A 2D sheet of Hf2ZrS6 (C2/m, monoclinic) (2-layer slab) was studied in PBE+D3(BJ), where its cleaving energy equals 0.4 J/m².
Within PW91, In2GaTe3 (Immm, orthorhombic) (remark: doubtful: it includes the strain energy of another functional's geometry) is found to have a ΔE_f of -0.3 eV per atom.
Within PBE, a (1 1 0)-oriented zinc blende InP surface (F-43m, cubic) (10.5 Å thick film) is found to have a surface formation energy of 0.6 J/m². When it is measured, the surface energy is 0.86 J/m² (single crystal, (110) face, indentation bend fracture).
a (11-20)-oriented hexagonal-diamond Ge surface (H-capped slab of thickness 10.0 Å) was studied in r2SCAN, where its conduction band minimum below the vacuum level equals 3.2 eV.
A 2D sheet of MoSeTe (R3m, rhombohedral) (3-layer slab) was studied in PBE+D3(BJ), where its cleaving energy equals 0.7 J/m².
Within PBEsol, ordered LaAl0.75Ga0.25O3 (R-3, rhombohedral) is found to have a ΔE_f of -3.3 eV per atom.
a (1 1 0)-oriented zinc blende AlAs surface (10.0 Å thick film) was studied in PBE+D3(BJ) (remark: doubtful: it includes the strain energy of another functional's geometry), where its surface formation energy equals 1.0 J/m².
Within PBEsol, InAl4GaN6 (Cm, monoclinic) is found to have a ⟨ε_∞⟩ of 5.248.
Within mBJ, CoCO3 (R-3c) (remark: not the ground state) is found to have a largest single-site spin moment (m_max) of 2.821 Bohr magnetons.
A sheet of B2O3 (R-3c) (1 layer) was studied in LDA, where its effective mass of electrons equals 0.61 mₑ.
A 2D sheet of GeSb2Se4 (R3m, rhombohedral) (thickness 1 layer) was studied in rev-vdW-DF2 (remark: doubtful), where its ionization potential (IP) equals 5.8 eV.
MgSiO3 (C2/m, monoclinic) was studied in PBE+D3(BJ), where its calculated direct band gap equals 4.730 eV. In the lab, MgSiO3 (enstatite, Pbca) shows a band gap of 8.8 eV (300 K, normal-incidence specular reflectance).
A neutral interstitial nitrogen atom in LaAuGe (P63mc, hexagonal) (24-atom simulation cell, with respect to the elemental phases) was studied in PBE, where its defect formation enthalpy ΔH_f equals -0.5 eV.
Within r2SCAN, a neutral As-on-In antisite (site 4 of 6) in In6Ga2PAs7 (Pm) (32-atom cell) is found to have an average outward displacement of the defect's nearest neighbors of -0.015 Å and a largest displacement magnitude among host-lattice atoms of 0.147 Å.
Within r2SCAN+D3(BJ)+SOC, W substituting for Nb in NbMoS4 (P-6m2) (under +3% of biaxial strain in the (0001) plane, 1 in 4) is found to have a substitution energy E_sub of 1.0 eV.
Within PBE+D3, a substitutional sulfur impurity at the fluorine site in LiF2H (R-3m, rhombohedral) (site fraction 1/16) is found to have a substitution energy E_sub of 6.2 eV.
CoAgCu (P3m1, trigonal) was studied in PBEsol (remark: not the ground state), where its lattice parameter a equals 2.638 Å and its length of lattice vector c equals 6.467 Å.
CsCl-type CoFe was studied in LDA (remark: doubtful: the average over energy may be far from the value at the Fermi level itself, and can even change the other way), where its average DOS within approximately ±0.4 eV of the Fermi level equals 0.972 states/eV per atom and its spin polarisation of the electronic states near the Fermi level equals -50.96 %.
A neutral interstitial lithium atom in novgorodovaite (CaCH2O3Cl) (32-atom simulation cell) was studied in PBEsol, where its calculated largest eigenvalue gap in the neighborhood of the Fermi level equals 3.119 eV and its calculated electronic gap between occupied and empty levels equals 0.167 eV.
Au3Cu (P4/mmm, tetragonal) ((001) biaxial strain, ε_∥ = +1.5%) was studied in optB88-vdW, where its average DOS within approximately ±0.4 eV of the Fermi level equals 0.281 states/eV per atom.
Within LDA, a neutral Sb-on-Te antisite (site 4 of 5) in AlSb2BiTe5 (P3m1) (36-atom cell, from the pure elements) (remark: doubtful: it includes the strain energy of another functional's geometry) is found to have a defect formation enthalpy ΔH_f of 0.3 eV.
SrIn2P2 (P63/mmc, hexagonal) was studied in PBE, where its lattice parameter a equals 4.154 Å, its length of lattice vector c equals 18.04 Å, its theoretical density equals 4.672 g cm⁻³, its mean nearest-neighbor separation equals 2.745 Å and its min. internuclear distance equals 2.658 Å. When it is measured, a = 4.095, c = 17.812 Å (hexagonal layered, single crystal, quoted from earlier crystal growth work).
A neutral silicon vacancy (4-fold site) in FeNiSi4 (R-3m, rhombohedral) (24-atom simulation cell, with respect to the elemental phases) was studied in SevenNet-l3i5 (machine-learned potential), where its defect formation enthalpy ΔH_f equals 1.7 eV.
Na3I2Br (P-6m2, hexagonal) was studied in r2SCAN+D4, where its effective mass of electrons equals 0.31 mₑ.